Computed values

crystal; space group; case; functional; remark; result; measured
In3P2As; Imm2; -; PBEsol; -; "Hill shear modulus 30.32 GPa; E_VRH 78.34 GPa; Poisson's ratio (Voigt–Reuss–Hill average) 0.292; empirically estimated Vickers hardness 4.578 GPa; polycrystalline P-wave velocity 4.514 km/s"; -
Cu3 La2 O6 Y1; C2/m; -; MACE-MPA-0+D3(BJ) (machine-learned potential); -; lowest optical-branch frequency at the BZ center (negative for an imaginary mode) 44.65 cm^-1; -
Ga6TeSe2S3; -; sheet, -0.8% uniaxial strain along a shortest lattice vector; HSE06@PBE; doubtful; E_vac − E_CBM 3.77 eV; -
δ-VN; -; -; PBE; -; "C44 123.9 GPa; Poisson's ratio (Voigt–Reuss–Hill average) 0.286; polycrystalline P-wave velocity 9.239 km/s; isotropic aggregate V_S 5.062 km/s; Debye temperature from elastic constants 815.5 K"; "Debye temperature 420 K (B1, calorimetric, computed per mole of metal atoms, not per mole of all atoms, low-temperature specific heat); VN (Fm-3m): C44 133 GPa (film, line-focus acoustic microscopy), Poisson's ratio 0.256 (film, VRH average of measured elastic constants)"
Hf1 O3 Zn1; Cm; -; r²SCAN; doubtful: it includes the strain energy of another functional's geometry; E_form -2.70 eV atom⁻¹; -
Al1 Cu1 Se2; Amm2; +1% isotropic strain within the (001) plane; rev-vdW-DF2; -; "a 3.591 Å; unit-cell parameter b 3.566 Å; unit-cell edge length c 12.92 Å; density 4.989 g/cc; mean nearest-neighbor separation 2.505 Å; minimum first-shell distance around Al 2.417 Å"; unstrained Al1 Cu1 Se2 (chalcopyrite, I-42d): density 4.7 g/cm³
In3 P1 Sb2; I-4m2; +1.5% equibiaxial strain in (001), other strain components zero; B3LYP; -; computed E_g 0.29 eV; -
Cd2SSe; P3m1; -; MACE-MPA-0 (machine-learned potential); -; cell volume per atom 28.2 Å^3/atom; -
As2 Pb1 Sn1; I-42d; -; PBEsol; -; cell volume per atom 28.3 Å^3/atom; -
hexagonal-diamond Ge; -; -; PBE; doubtful; "C44 36.43 GPa; Poisson's ratio (Voigt–Reuss–Hill average) 0.206; empirically estimated Vickers hardness 6.502 GPa; polycrystalline P-wave velocity 4.796 km/s; isotropic aggregate V_S 2.919 km/s; Debye temperature from elastic constants 333.4 K"; "Ge (Fd-3m): Poisson's ratio 0.28, longitudinal speed of sound 5.41 km/s, transverse speed of sound 3.1 km/s (293 K); Ge (diamond, Fd-3m): Knoop hardness 780 kgf/mm² (300 K); Ge (phase not stated): Debye temperature 374 K (listed as high-temperature value)"
Mo5 N6 Ta1; P-6m2; -; PET-OMat-S (machine-learned potential); -; lowest optical-branch frequency at the BZ center (negative for an imaginary mode) 59.13 cm^-1; -
Ge1 N8 Si2 Sn3; Pm; -; PBEsol; -; effective mass of electrons 0.24 m0; -
C2 Si1 Zr1; R3m; -; PBE; doubtful; unit-cell edge length c 16.97 Å; -
Ge2SiN4; I-42d; -0.75% biaxial strain in the (100) plane; LDA; -; cell volume per atom 10.3 Å^3/atom; -
ordered Sn0.25Ge0.75O2; C2/m; -1% uniaxial deformation along [001]; PBEsol; -; effective mass of electrons 0.23 m0; -
ZrPtS4; P2/m; +2% uniaxial strain along [010]; HSE06@PBE; -; computed E_g 1.15 eV; -